DFT results

We ran PET-OMat-S (machine-learned potential) on V3CuN (Pm-3m) (on the lattice of Co3CuN) and found that its Voigt–Reuss–Hill shear modulus is 89.28 GPa, its VRH Young's modulus is 248.4 GPa, its C11 is 631.8 GPa, its C12 is 253.5 GPa, its C44 is 51.14 GPa and its VRH Poisson's ratio is 0.391.
When Mo2Co5Rh (Amm2) (+2% biaxial strain in the (010) plane) is calculated with DFT-PBEsol, the mean atomic volume is 11.9 Å³/atom.
When C4H4FN3O (P21/c, monoclinic) (at 4 GPa) is calculated with rVV10, the directional harmonic mean hole mass ⟨1/mh*⟩⁻¹ is 3.760 m0.
In experiments on TeZr (Pnma) at ambient pressure, the volume is 24.20 Å³/atom (293 K, diffraction). We ran DFT-r2SCAN on MnP-type TeZr (at 3 GPa) and found that its mean atomic volume is 24.0 Å³/atom.
When Al3BGa2N6 (R3, rhombohedral) is calculated with HSE12s, the theoretical direct gap Eg,dir is 4.936 eV.
We ran rVV10 on C10H8Br2F2N2Pt (P-1) (at 0.5 GPa) and found that its mean atomic volume is 11.8 Å³/atom.
When PTi (I41md, tetragonal) is calculated with SOGGA11, the near-Fermi-level density of states (DOS, window half-width ≈ 0.2 eV) is 0.944 states/eV per atom, the mean Fermi velocity ⟨vF⟩ is 1.823 10⁵ m/s, the spin polarization P close to the Fermi level is 3.03 % and the largest single-site spin moment (m_max) is 0.305 μ_B.
We ran SG4 on AlIr3 (I4/mcm, tetragonal) and found that its near-Fermi-level density of states (DOS, window half-width ≈ 0.2 eV) is 0.773 states/eV per atom.
We ran DFT-PBEsol on ZnTaVO6 (Cm) and found that its mean atomic volume is 11.5 Å³/atom.
When Al2Fe5Ga (P42/mmc, tetragonal) is calculated with DFT-PBEsol, the near-Fermi-level density of states (DOS, window half-width ≈ 0.4 eV) is 1.052 states/eV per atom, the spin polarization P close to the Fermi level is -27.79 %, the largest single-site spin moment (m_max) is 2.170 μ_B and the ΔE relative to the I4/mmm configuration is 0.802 meV atom⁻¹.
When BaCaPbSe4Sr (P1, triclinic) is calculated with DFT-PBEsol (remark: doubtful: it relaxed to a cell whose proportions differ from the given one's by over 8%), the directional harmonic mean hole mass ⟨1/mh*⟩⁻¹ is 0.564 m0 and the ΔE relative to the P2/m configuration is -6.895 meV atom⁻¹.
When Al2AuPd (P4/mmm, tetragonal) is calculated with PET-MAD-S 1.6 (machine-learned potential), the elastic Debye temperature θD is 246.1 K.